DFT results

| Formula | Space group | Case | experiment | Theory | Cell volume per atom [Å3/atom] |
|---|---|---|---|---|---|
| rock-salt calcium monoselenide | Fm-3m, No. 225 | pressurized to 3 GPa | - | r2SCAN | 25 |
| Al2PSb | P-4m2, No. 115 | -0.75% axial strain in the [001] direction | - | LDA | 24 |
| AlB2N2P | I-4m2, No. 119 | under biaxial strain of +1.2% in the (001) plane | - | PET-MAD-S 1.6 (machine-learned potential) | 10 |
| body-centered cubic elemental sodium | - | pressurized to 8 GPa | Na (Im-3m) at ambient pressure: volume = 37.98 Å³/atom (78 K, diffraction) | WC | 23 |
| CdO2Zn | P3m1, No. 156 | - | - | PBEsol | 14 |
| SiSn | P-6m2, No. 187 | - | - | PBEsol | 27 |
| LaZn | Pm-3m, No. 221 | - | volume = 26.37 Å³/atom (diffraction) | LDA | 24 |
| AlCu3 | P-6m2, No. 187 | - | - | EAM (force field) | 13 |
| AlAsBN | R3m, No. 160 | under biaxial strain of +1.6% in the (10-10) plane | - | PBEsol+D3 | 13 |
| TiF2 (titanium(II) fluoride) | Fm-3m, No. 225 | - | volume = 11.42 Å³/atom (diffraction) | PBEsol | 11 |
| WC-type molybdenum monophosphide | - | pressurized to 8 GPa | MoP (P-6m2) at ambient pressure: volume = 14.35 Å³/atom (diffraction) | r2SCAN | 14 |
| LaAlGe (lanthanum aluminum germanide) | I41md, No. 109 | - | volume = 23.23 Å³/atom (diffraction) | PBE | 24 |
| cubic Li3Bi | Fm-3m | - | - | SevenNet-0 (machine-learned potential) | 19 |
| B2 AgSc | Pm-3m, No. 221 | - | volume = 19.86 Å³/atom (diffraction) | PBE | 20 |
| cubic lanthanum dihydride | - | pressurized to 2.5 GPa | LaH2 (Fm-3m) at ambient pressure: volume = 15.09 Å³/atom (diffraction) | LDA | 14 |
| B6VZr2 | R-3m, No. 166 | - | - | PBE | 10 |
| diamond (carbon) | - | - | volume = 5.67 Å³/atom (293 K, diffraction) | Tersoff (force field) | 6 |
| LaScO3 (lanthanum scandium oxide) | P-6m2, No. 187 | - | LaScO3 (Pnma): volume = 13.31 Å³/atom (diffraction) | vdW-DF-C09 | 18 |
| zinc-blende indium monophosphide | - | pressurized to 2 GPa | InP (F-43m) at ambient pressure: volume = 25.41 Å³/atom (diffraction) | LDA | 24 |
| fcc calcium metal | Fm-3m, No. 225 | pressurized to 0.5 GPa | Ca (Fm-3m) at ambient pressure: volume = 43.63 Å³/atom (299 K, diffraction) | r2SCAN | 42 |
| AlP3Sb2 | I-4m2, No. 119 | - | - | PET-OMat-S (machine-learned potential) | 26 |
| CHfN2Ti2 | P-3m1, No. 164 | - | - | PW91 | 11 |
| MgPt | P213, No. 198 | - | - | PBEsol | 16 |
| Ge2TaTi | Pmmm, No. 47 | - | - | PBE | 17 |
| hexagonal close-packed rhenium | - | - | volume = 14.71 Å³/atom (diffraction) | PBEsol | 15 |
| CaGaN | P4/nmm, No. 129 | - | volume = 16.05 Å³/atom (diffraction) | r2SCAN+D3(BJ) | 16 |
| Cu2InO4Sc | R-3m, No. 166 | - | - | PET-OMat-S+D3(BJ) (machine-learned potential) | 13 |
| diamond-cubic Ge | Fd-3m | at 0.5 GPa | Ge (Fd-3m) at ambient pressure: volume = 22.64 Å³/atom (298 K, diffraction) | PET-MAD-S 1.6 (machine-learned potential) | 23 |
| LaYS2 | P4/mmm | - | - | PET-OMAD-S (machine-learned potential) | 23 |
| As2CSr | R-3m, No. 166 | - | - | rev-vdW-DF2 | 34 |
| rock-salt calcium monotelluride | - | pressurized to 4 GPa | CaTe (Fm-3m) at ambient pressure: volume = 31.93 Å³/atom (diffraction) | PBEsol+D3(BJ)+SOC | 28 |
| white tin (elemental tin) | - | under biaxial strain of +3% in the (001) plane | unstrained Sn (I41/amd): volume = 27.05 Å³/atom (diffraction) | r2SCAN | 29 |